Simulation summary

KLiMnF₄ (No. 173) by DFT (r2SCAN) => highest spin moment of any atom 4.540 μ_B
Ge₃Si₈C (No. 8) by PET-OMAD-S (machine-learned potential) => enthalpy of formation 0.25 eV per atom
Pd₂CuSn (No. 156), pressure: 8 GPa by DFT (LDA) => density of states within about 0.4 eV of the Fermi energy 0.491 states/eV per atom
WAl (Cmmm) by DFT (r2SCAN) => K0 211 GPa
Nb2VN3 (P-3m1) by DFT (r2SCAN) => density of states within about 0.2 eV of the Fermi energy 0.585 states/eV per atom
cubic perovskite BaSnO₃, uniaxial [110] strain of -0.75% by PBE+rVV10L => volume 14.5 Å3/atom [observed: unstrained BaSnO3 (Pm-3m): volume = 13.87 Å³/atom (diffraction)]
ScIn₂GaO₆ (No. 146), uniaxial [11̄00] strain of +2% by SevenNet-l3i5+D3(BJ) (machine-learned potential) => total energy per atom referenced to zero strain 2.717 meV/atom, uniaxial stress (tension positive) 3.676 GPa
Bi₃Te₂Se (No. 156), (0001) plane strained biaxially by -0.5% by PBE+D3(BJ) => cell length a 4.339 angstrom, lattice constant c 23.47 angstrom, D_calc 8.341 g/cc, nearest-neighbor distance averaged over all atoms 3.032 angstrom, minimum first-shell distance around Se 2.907 angstrom, maximum first-shell bond length around selenium 2.923 angstrom